With PBE, we obtain for TaSbO5 in I4mm a heat of formation of -1.8 eV per atom.

Calculations on V2TaCrC4 in C2/m, No. 12 with PBEsol yield a heat of formation of -0.4 eV per atom.

With LDA, we obtain for Ba2OsAlO6 in Fm-3m (remark: not the ground state; doubtful: it includes the strain energy of another functional's geometry) a heat of formation of -2.6 eV per atom.

With MS2, we obtain for a freestanding sheet of HfSSe a heat of formation of -1.5 eV per atom.

Calculations on Hf3Zr3AlSn in R-3, No. 148 with r2SCAN yield a heat of formation of -0.3 eV per atom.

With PBE+U, we obtain for KMnMo2O8 in C2/m, No. 12 a heat of formation of -2.1 eV per atom.

Calculations on PbSi7C4 in P3m1, No. 156 with rev-vdW-DF2 yield a heat of formation of 0.1 eV per atom.

Calculations on GeTaCSn in P3m1, No. 156 with WC (remark: doubtful: it includes the strain energy of another functional's geometry) yield a heat of formation of 0.6 eV per atom.

Calculations on GaAl2N3 in Cm, No. 8 (ordering with Cm symmetry, 50% of pairs unlike) with MACE-MPA-0 (machine-learned potential) yield a heat of formation of -1.2 eV per atom.

Calculations on Al3P2As in Imm2, No. 44 with PBE yield a heat of formation of -0.6 eV per atom.

Calculations on NbVN2 in P-62m, No. 189 with r2SCAN (remark: doubtful: it includes the strain energy of another functional's geometry) yield a heat of formation of -1.3 eV per atom.

Calculations on CsCl-type LaMg with r2SCAN yield a heat of formation of -0.1 eV per atom. Experimentally, it has a formation enthalpy of -17.991 kJ/mol (298 K).

Calculations on Pd4Al3Si in R3, No. 146 with PET-MAD-S 1.6 (machine-learned potential) yield a heat of formation of -0.8 eV per atom.

With MACE-MPA-0 (machine-learned potential), we obtain for Pt6AgIn in P4/mmm, No. 123 a heat of formation of -0.2 eV per atom.

Calculations on MnFePd6 in P4/mmm, No. 123 with vdW-DF (remark: doubtful: it includes the strain energy of another functional's geometry) yield a heat of formation of -0.1 eV per atom.

With LAK, we obtain for In2O3 in C2/m, No. 12 (remark: doubtful: it includes the strain energy of another functional's geometry) a heat of formation of -1.9 eV per atom. When In2O3 (Ia-3) is measured, the formation enthalpy is -920 kJ/mol (298 K).

Calculations on Ge3Ti5C5Sn3 in P3m1, No. 156 with rSCAN (remark: doubtful: it includes the strain energy of another functional's geometry) yield a heat of formation of 0.3 eV per atom.

Calculations on Na3LiZn2S4 in Imm2, No. 44 with MACE-MPA-0 (machine-learned potential) yield a heat of formation of -0.9 eV per atom.

Calculations on ZrMoN2 in P-3m1 with PW91 (remark: doubtful: it includes the strain energy of another functional's geometry) yield a heat of formation of -1.1 eV per atom.

Calculations on ScTaZnAs in Pmmn with PET-OMAD-S (machine-learned potential) yield a heat of formation of -0.3 eV per atom.

Calculations on ZrTiVN3 in P-3m1, No. 164 (ordering with P-3m1 symmetry, 33% of pairs unlike) with rSCAN (remark: doubtful: it includes the strain energy of another functional's geometry) yield a heat of formation of -1.7 eV per atom.

With SevenNet-0 (machine-learned potential), we obtain for YAl3 in Fm-3m, No. 225 a heat of formation of -0.3 eV per atom. Measurements on YAl3 (P63/mmc) find a formation enthalpy of -186 kJ/mol, or -0.481 eV per atom (give or take 0.019, at 298 K, by high-temperature Calvet calorimetry).

Calculations on LaTiAl2O6 in P4/mmm, No. 123 with PBE yield a heat of formation of -2.7 eV per atom.

Calculations on NaDyCrO4 in Cmme, No. 67 with PBE+U yield a heat of formation of -2.7 eV per atom.

With MACE-MPA-0 (machine-learned potential), we obtain for In2GaSbN4 in P3m1, No. 156 a heat of formation of 0.1 eV per atom.

Calculations on PbSi5C6 in P3m1 with PBEsol yield a heat of formation of 0.2 eV per atom.

Calculations on Ta2NbCo9 in P-3m1, No. 164 with rSCAN (remark: doubtful: it includes the strain energy of another functional's geometry) yield a heat of formation of 0.0 eV per atom.

Calculations on Mo4Ag in I4/mmm, No. 139 with PBE (remark: doubtful: it includes the strain energy of another functional's geometry) yield a heat of formation of 0.4 eV per atom.

With PBEsol, we obtain for GaAlO3 in I4/mcm a heat of formation of -2.1 eV per atom.

Calculations on In3GaAsSb3 in Pmm2, No. 25 with PET-OMAD-S (machine-learned potential) yield a heat of formation of -0.1 eV per atom.

Calculations on Ti4Hf2CN in P-3m1, No. 164 with r2SCAN yield a heat of formation of -0.8 eV per atom.

Calculations on HfMoC in P3m1, No. 156 with PBEsol yield a heat of formation of -0.5 eV per atom.